Compound & Space group & Case & Functional & Result & experiment \\
\hline
Si (silicon) & C2/m & +3.6% (010) biaxial strain & DD-r2SCANH & calculated bandgap energy 1.22 eV & unstrained Si (diamond cubic, Fd-3m): band gap 1.17 eV (0 K, literature experimental gap versus temperature) \\
Zr2CoPtCu2In2 & P-4m2 & on the lattice of Zr2CoPtCu2Al2 & MACE-MPA-0 (machine-learned potential) & C44 108.7 GPa; Hill-averaged Poisson ratio 0.385; v_L (polycrystal) 5.410 km s⁻¹; polycrystalline transverse sound velocity 2.337 km s⁻¹; elastic Debye temperature θ_D 316.3 K & - \\
Mn2CoPdNi2 & P4/mmm & at 4 GPa & PBEsol+DMFT & largest screened d-shell local moment in the paramagnetic phase 3.703 Bohr magnetons; largest instantaneous d-electron local moment 3.829 Bohr magnetons & - \\
C10H10O2S2 & C2/c & -0.75% (010) biaxial strain & r2SCAN+D3(BJ) & energy difference ΔE with respect to the unstrained lattice 0.126 meV atom⁻¹; mean biaxial stress (tension positive) -0.270 GPa & - \\
CsGeH & P2_1/m & - & PBEsol & polycrystalline transverse sound velocity 1.276 km s⁻¹; elastic Debye temperature θ_D 141.4 K & - \\
Nb2Cu & I4/mcm & - & r2SCAN & atomic volume 16.0 Å3/atom & - \\
ordered SrSn0.75Si0.25 & Pmm2 & - & PET-MAD-S 1.6 (machine-learned potential) & bulk modulus B_0 35 GPa & - \\
Cs2NaZnF6 & Fm-3m & +1% biaxial strain in the (111) plane, other dimensions held & r2SCAN & energy difference ΔE with respect to the unstrained lattice 1.016 meV atom⁻¹; mean biaxial stress (tension positive) 0.949 GPa & - \\
In2SnCl4 & C2/m & - & PBEsol & atomic volume 33.0 Å3/atom & - \\
Ru7Ir & I4/mmm & - & PBEsol & crystallographic density D_x 13.88 g/cm^3; average nearest-neighbor distance 2.664 Å; lattice constant a 3.775 Å; unit-cell edge length c 15.11 Å; avg. 1NN shell distance (Ru site) 2.779 Å & - \\
hexagonal close-packed nickel & - & applied [0001]–[1-100] shear of +1.5% & EAM (force field) & energy difference ΔE with respect to the unstrained lattice 0.373 meV atom⁻¹; σ_shear 0.727 GPa & - \\
C10H10Cl4N2Pt & C2/m & pressure: 3 GPa & HSE06+D3(BJ) & calculated bandgap energy 2.14 eV & - \\